Within mBJ, MgZnCd2O4 [Pm] is found to have a calculated electronic band gap of 2.21 eV. Within HSE, tetragonal LaOBiTe<sub>2</sub>(110) surface [P4/nmm, #129] (d<sub>slab</sub> = 8.5 Å) is found to have a calculated electronic band gap of 0.91 eV. In the lab, Ga1.5In0.5O3 (alloy, monoclinic beta-Ga2O3 type (dominant), C2/m) shows a band gap of 4.55 eV (film). triclinic ordered Ga<sub>1.5</sub>In<sub>0.5</sub>O<sub>3</sub> [P1, #1] was studied in DFT-LDA, where its calculated electronic band gap equals 1.79 eV. anti-CdI2-type Ti2O [P-3m1] was studied in DFT-LDA, where its calculated electronic band gap equals 0.00 eV. An ultrathin sheet of Mo<sub>3</sub>TaSe<sub>5</sub>S<sub>3</sub> was studied in GGA-PBEsol, where its calculated electronic band gap equals 0.00 eV. A (100) film of Fe4Co (about 11 Å thick ({211} on the underlying cubic axes)) was studied in revPBE, where its calculated electronic band gap equals 0.00 eV. rhombohedral ordered Cd<sub>0.75</sub>Hg<sub>0.25</sub>S<sub>0.25</sub>Se<sub>0.75</sub> [R3m, #160] was studied in HSE06@PBE, where its calculated electronic band gap equals 1.09 eV. Within HSEsol, In3GaN4 [Cm] is found to have a calculated electronic band gap of 1.01 eV. orthorhombic MgAg<sub>2</sub>GeS<sub>4</sub> [Ama2, #40] was studied in DFT-LDA, where its calculated electronic band gap equals 0.54 eV. When bulk AlN (2H, P63mc) is measured, the band gap is 6.2 eV (300 K). The (11-20) surface of wurtzite AlN [P63mc] (6.3 Å film) was studied in HSE06@PBE, where its calculated electronic band gap equals 4.02 eV. An ultrathin sheet of monoclinic Bi<sub>2</sub>YSbS<sub>6</sub> [Cm, #8] (2L) was studied in HSE06@PBE, where its calculated electronic band gap equals 1.39 eV. cubic In<sub>4</sub>Sb<sub>3</sub>N [P-43m, #215] was studied in HSE, where its calculated electronic band gap equals 0.00 eV. In experiments on bulk SnO2 (P42/mnm), the band gap is 3.6 eV (300 K, optical). Within HSE06@PBE, the (110) surface of rutile SnO2 [P42/mnm] (6.7 Å film) is found to have a calculated electronic band gap of 2.63 eV. Within GGA-PBE, tetragonal CuScP<sub>2</sub>(100) surface [P4/nmm, #129] (d<sub>slab</sub> = 3.6 Å) is found to have a calculated electronic band gap of 0.00 eV. The (001) surface of Fe2N [Pbcn] (9.5 Å film) was studied in GGA-PBE, where its calculated electronic band gap equals 0.00 eV. cubic ordered AgI<sub>0.75</sub>Br<sub>0.25</sub> [Pm-3m, #221] was studied in PBE0@PBE, where its calculated electronic band gap equals 1.90 eV.